orthorhombic FeCsS2 [#71], -3% biaxial strain in the (001) plane by PBEsol -> largest spin moment on one atom 2.596 μB
hexagonal ZrSiC2 [#186], on the lattice of TiSiC2 by HSE06 -> calculated band gap 1.0 eV
L10 PtNi, spins alternating (100) planes by RPBE (remark: doubtful: the cell isn't fully relaxed) -> density of states within about 0.4 eV of the Fermi level 1.805 states/eV per atom, largest spin moment on one atom 0.476 μB, energy relative to the ferromagnetic start 58.87 meV per Ni atom; vs experimental value: Ni0.5Pt0.5 (alloy, Fm-3m): ordered moment = 0.28 μB (for Ni, magnetic diffuse neutron scattering)
Sc3InN4 [P21/m] by PBE -> formation energy -1.3 eV/atom
trigonal Cd2ZnSe2Te [#156] by PBE -> elastic constant C13 28.54 GPa, elastic constant C33 77.15 GPa, elastic constant C44 14.64 GPa, Poisson's ratio (Hill average) 0.329, longitudinal speed of sound in a polycrystal 3.542 km/s, transverse speed of sound in a polycrystal 1.788 km/s
Fe7Co5Ni2 [P2/m], +2% biaxial strain in the (001) plane by r2SCAN -> calculated band gap 0.0 eV
CuZnS2 [P-4m2] by PBE -> density of states within about 0.2 eV of the Fermi level 0.683 states/eV per atom, mean Fermi velocity 3.214 10⁵ m/s
zincblende SnGe by WC -> bulk modulus 52 GPa
cubic barium boride [#221], +3% biaxial strain in the (111) plane, other dimensions held by PET-OMat-S (machine-learned potential) (remark: without LO-TO splitting) -> highest zone-center phonon frequency 992 cm-1
trigonal In6N5P [#156], +0.8% biaxial strain in the (0001) plane by PET-OMAD-S (machine-learned potential) -> energy relative to the unstrained cell 1.334 meV/atom, mean in-plane stress, positive in tension 1.571 GPa
HfZrSi2O8 [I-4m2], +2.4% uniaxial strain along [100], other dimensions held by PBE -> mean distance to the nearest neighbour 1.730 Å, shortest distance from O to its first shell of neighbours 1.645 Å, longest distance from O to its first shell of neighbours 1.648 Å
Ta6CN2 [P312] by SevenNet-0 (machine-learned potential) -> lowest optical phonon at the zone centre (negative if imaginary) 85.80 cm⁻¹